Computed values

AlIn2P3 (space group P-3m1), -3% (0001) biaxial strain by r²SCAN+rVV10 => volume per atom 18.4 Å3/atom
NaGeAs (space group R3m) by DFT (PBEsol) => volume per atom 23.4 Å3/atom
RuTaN2 (space group Pmm2) by r2SCAN meta-GGA => volume per atom 11.1 Å3/atom
AlScO3 (space group R3c) by r2SCAN meta-GGA => volume per atom 9.8 Å3/atom; vs measured: AlScO3 (Pnma): volume 9.30 Å³/atom (293 K, diffraction)
Bi4Se3O4 (space group Amm2) by SevenNet-0 (machine-learned potential) => volume per atom 20.3 Å3/atom
TiAs2O6F2 (space group P-3) by HSE06+D3 => volume per atom 14.3 Å3/atom
α-Mg2C3, -3.6% (001) biaxial strain by vdW-DF => volume per atom 12.7 Å3/atom
In5PSb4 (space group R3m), -1.5% (0001) biaxial strain by BLYP => volume per atom 36.3 Å3/atom
AuCu2PSe4 (space group I-42m) by optB88-vdW => volume per atom 23.1 Å3/atom
Pb4S2SeTe (space group I-4m2), at 1.5 GPa by HSE06 hybrid DFT => volume per atom 28.6 Å3/atom
Zr2Pd (space group Fmmm) by optB88-vdW => volume per atom 20.1 Å3/atom; vs measured: Zr2Pd (I4/mmm): volume 19.87 Å³/atom (diffraction)
BiMgBaF (space group P4/nmm), +1% (001) biaxial strain by r²SCAN+D3(BJ) => volume per atom 26.6 Å3/atom
Co4NiPtGa6 (space group I4/mmm) by DFT (PBEsol) => volume per atom 12.1 Å3/atom
Al2AgNiRu (space group I4mm) by r2SCAN meta-GGA => volume per atom 13.6 Å3/atom
AgNaF2 (space group R-3m) by PET-MAD-S 1.6+D3(BJ) (machine-learned potential) => volume per atom 14.7 Å3/atom
ZnGeO3 (space group Amm2) by r2SCAN meta-GGA => volume per atom 14.3 Å3/atom
tetragonal MoBaO4 by PET-OMat-S (machine-learned potential) => volume per atom 17.4 Å3/atom; vs measured: volume 16.67 Å³/atom (298 K, diffraction)
D022 VNi3 (space group I4/mmm) by DFT (PBEsol) => volume per atom 10.8 Å3/atom; vs measured: volume 11.31 Å³/atom (diffraction)
AsSeCl (space group P3m1) by HSE06+D3 => volume per atom 24.3 Å3/atom
MgCdSi2P4 (space group I-4) by r²SCAN+rVV10 => volume per atom 20.9 Å3/atom
AuAgCo2Ca2Ge4 (space group C222) by DFT (PBEsol) (remark: not the ground state) => volume per atom 17.8 Å3/atom
MgAs2 (space group I4122) by optB86b-vdW => volume per atom 24.1 Å3/atom
NaIrS2 (space group R-3m) by PET-MAD-S 1.6+D3(BJ) (machine-learned potential) => volume per atom 17.3 Å3/atom
AgPdSr (space group P-6m2) by optB88-vdW => volume per atom 25.2 Å3/atom